First-principles data

| Formula | Space group | Functional | Long-wave birefringence by independent particles | Long-wave refractive index by independent particles | experiment |
|---|---|---|---|---|---|
| HgBaS2 | Cmc21 | r2SCAN with independent particles and vdW-DF-cx's gap, at long wavelengths | 0.078 | 2.75 | - |
| TiSrCl6 | P1 | r2SCAN+rVV10 with independent particles and HSE06's gap, at long wavelengths | 0.058 | 1.95 | - |
| Zn2GeSe2S2 | Fmm2 | r2SCAN with independent particles and HSE06's gap, at long wavelengths | 0.048 | 2.45 | - |
| CdAs2 | Pna21 | r2SCAN+D4 with independent particles and r2SCAN+D4's gap, at long wavelengths | 0.103 | 3.31 | CdAs2 (I4122): size of the birefringence = 0.36 (at 1300 nm, optically positive, infrared dispersion of the refractive indices) |
| cadmium stannate | Pbam | r2SCAN+rVV10 with independent particles and HSE06's gap, at long wavelengths | 0.017 | 2.07 | - |
| SbCl4F | I-4 | r2SCAN+rVV10 with independent particles and HSE06's gap, at long wavelengths | 0.108 | 1.77 | - |
| Ba3(BO3)As | P63/mmc | r2SCAN with independent particles and HSE06's gap, at long wavelengths | 0.002 | 2.21 | - |
| In2BF5 | Pnnm | r2SCAN with independent particles and HSE06's gap, at long wavelengths | 0.089 | 1.82 | - |
| HfInBr3F2 | Cm | r2SCAN+rVV10 with independent particles and G0W0's gap, at long wavelengths | 0.169 | 1.88 | - |
| boron sulfide | P-6c2 | r2SCAN+rVV10 with independent particles and HSE06's gap, at long wavelengths | 0.602 | 2.15 | - |
| beta-TeO2 | Pbca | r2SCAN with independent particles and HSE06's gap, at long wavelengths | 0.196 | 2.15 | size of the birefringence = 0.35 (tellurite, single crystal, at 671 nm), refractive index = 2.18 (tellurite, orthorhombic, at 671 nm) |
| HgBaO2 | R-3m | r2SCAN+rVV10 with independent particles and HSE06's gap, at long wavelengths | 0.287 | 1.90 | - |
| CaSrSi | P4/nmm | r2SCAN with independent particles and r2SCAN's gap, at long wavelengths | 0.049 | 3.31 | - |